Calculations on B₃Al₃N₅P in P3m1 with DFT (PBE) yield a volume of 9 Å3/atom. Calculations on ordered Mg₀.₅Zn₀.₅O in P3m1 (ε_[0001] = +3.6%, uniaxial) with PET-OMAD-S+D3(BJ) (machine-learned potential) yield a volume of 12 Å3/atom. Calculations on Zn₃CTe in Pmmm with DFT-LDA yield a volume of 17 Å3/atom. Calculations on zinc-blende GaBi in F4̄3m with PET-OMAD-S (machine-learned potential) yield a volume of 32 Å3/atom. With r2SCAN meta-GGA, we obtain for La2CH2 in I-4m2 a volume of 26 Å3/atom. Calculations on Pt₃N in P6₃22 with AM05 yield a volume of 13 Å3/atom. With DFT (PBE), we obtain for Li₂O in Pn3̄m a volume of 12 Å3/atom. Measurements on Li2O (Fm-3m) find a volume of 8.18 Å³/atom (diffraction). Calculations on Li₂GaAlO₄ in C222₁ (+1% (001) biaxial strain) with DFT (PBE) yield a volume of 11 Å3/atom. With DFT-LDA, we obtain for ZrOS in P4̄m2 (at 10 GPa) a volume of 15 Å3/atom. Measurements on ZrOS (P213) at ambient pressure find a volume of 15.40 Å³/atom (diffraction). Calculations on MnFeTe2 in P-3m1 (-0.5% uniaxial strain along [0001]) with DFT (PBE) yield a volume of 20 Å3/atom. With r2SCAN meta-GGA, we obtain for Zr₂CN in C2/m (+2.4% (001) biaxial strain) a volume of 13 Å3/atom. Calculations on orthorhombic tridymite (SiO₂) in C222₁ (ε_[100] = +0.75%, uniaxial) with non-SCC DFTB (tight binding) yield a volume of 14 Å3/atom. Experimentally, unstrained SiO2 (C2221) has a volume of 15.08 Å³/atom (diffraction).